- BaNiP2V in I-4m2, #119: HSE06 calculated electronic band gap 0.00 eV
- BCu3S4 in I-42m, #121: r²SCAN+D3(BJ) calculated electronic band gap 0.00 eV
- AuPd12Sn3 in P4/mmm, #123, uniaxial strain ∥ [001]: +2%: r2SCAN calculated electronic band gap 0.00 eV
- Kr in P63/mmc, at 8 GPa: B3PW91 calculated electronic band gap 9.60 eV; vs observed: Kr (solid) at ambient pressure: band gap = 11.6 eV (direct)
- Ge4SnTe5 in Cm, #8, uniaxial strain ∥ [100]: -1%: mBJ calculated electronic band gap 0.25 eV
- CsNbO4Rb2 in Aem2, #39: revPBE0 calculated electronic band gap 5.64 eV
- Ga2O7Si2 in C2/m, #12, ε = -3.6% along [001], all other strain components zero: LDA calculated electronic band gap 3.92 eV
- AsCu3S3Se in Cm, #8, biaxially strained by -2.25% in the (010) plane: r²SCAN+D3(BJ) calculated electronic band gap 0.00 eV
- MoReSe8W2 in Imm2, #44, biaxially strained by +3% in the (010) plane: rev-vdW-DF2 calculated electronic band gap 0.00 eV
- Au2CaSn2Sr in P-3m1, #164: HSE06 calculated electronic band gap 0.00 eV
- AsF4 in P1, #1: r²SCAN+D3(BJ) calculated electronic band gap 5.38 eV
- V3PtB4 in Pmmm, -1.5% biaxial strain in the (001) plane: SOGGA calculated electronic band gap 0.00 eV
- CoFCl in P21/m, spins up-down-up-down: B3PW91 calculated electronic band gap 4.00 eV
- NiAs-type CrS in P63/mmc, #194, cell parameters taken from TiS: r2SCAN calculated electronic band gap 0.00 eV
- Pt3RhSi4Sr2 in P-4m2, #115: HSE06 calculated electronic band gap 0.00 eV
- Zr2PtNiSi4 in Pm: TPSS calculated electronic band gap 0.00 eV
- FeGaMn6O2 in Fm-3m, #225: rMS-RPBEl calculated electronic band gap 0.00 eV
- HfS6Se2Zr3 in R-3m, #166, cell parameters taken from TiZr3S6Se2: LAK calculated electronic band gap 0.53 eV
- Co6SiSb in P4/mmm: HSE06 (remark: doubtful) calculated electronic band gap 0.00 eV
- Y8P4TeSe3 in Imm2, at 1 GPa: r2SCAN calculated electronic band gap 0.00 eV
- BaMg2GaO4F in I4/mcm: SCAN calculated electronic band gap 3.95 eV
- Ni2Sn2TaY in R3m, #160: PBEsol calculated electronic band gap 0.33 eV
- C2H4Sb4 in P21/c: HSE12s calculated electronic band gap 0.00 eV
- Al3Ni2 in P-3m1, #164, cell parameters taken from Rh2Al3: PBEsol calculated electronic band gap 0.00 eV
- Ag2Au6BiSb in C2: HISS calculated electronic band gap 0.00 eV
- HgI2Pb2S2 in C2/m, #12: DD-r²SCANH calculated electronic band gap 2.99 eV
- NbSi4Ti2V in Pmmm, #47, biaxially strained by -4.5% in the (010) plane: LDA calculated electronic band gap 0.00 eV
- MoSe6W in P3m1, #156: LDA calculated electronic band gap 0.00 eV
- BiClH2I3Sc in P3m1, #156: rVV10 calculated electronic band gap 0.81 eV
- In6O8TaV in Pmm2, #25, biaxially strained by +1.6% in the (001) plane, cell otherwise fixed: r2SCAN calculated electronic band gap 1.48 eV
- monoclinic Ba2BiO6Ta, biaxially strained by +3% in the (010) plane: r2SCAN calculated electronic band gap 2.76 eV; vs observed: Ba2BiO6Ta (R-3): band gap = 3.2 eV (film, 40 nm, optical absorption)
- Pt2SSe5Sn in P3m1, #156: HSE06+D3 (remark: doubtful) calculated electronic band gap 0.59 eV